Computed values

As measured, SrCu2O3 (Cmmm) has a = 3.931, b = 11.563, c = 3.493 Å (powder, diffraction, on the paper's own axes). When orthorhombic SrCu₂O₃ in Cmmm, orthorhombic is calculated with PBEsol, the lattice constant a is 3.911 Å, the lattice constant b is 11.42 Å, the lattice constant c is 3.494 Å, the density is 5.590 g/cm³, the mean distance to the nearest neighbour is 2.006 Å and the longest distance from Cu to its first shell of neighbours is 1.956 Å.
When tetragonal HfAlC₂ in P4/mmm, tetragonal (+1.2% uniaxial strain along [001]) is calculated with r2SCAN, the lattice constant a is 3.192 Å, the lattice constant c is 4.510 Å, the density is 8.292 g/cm³, the mean distance to the nearest neighbour is 2.255 Å, the shortest distance from C to its first shell of neighbours is 2.255 Å and the longest distance from C to its first shell of neighbours is 2.257 Å.
When KAlSi in P63/mmc is calculated with r2SCAN, the lattice constant a is 4.227 Å, the lattice constant c is 10.96 Å, the density is 1.844 g/cm³ and the mean distance to the nearest neighbour is 2.850 Å.
We ran HSE06 on MgHg2Zn3S6 in P3m1 (at 1 GPa) and found that its lattice constant a is 3.951 Å, its lattice constant c is 19.54 Å, its density is 5.118 g/cm³, its mean distance to the nearest neighbour is 2.389 Å, its shortest distance from S to its first shell of neighbours is 2.334 Å and its longest distance from S to its first shell of neighbours is 2.520 Å.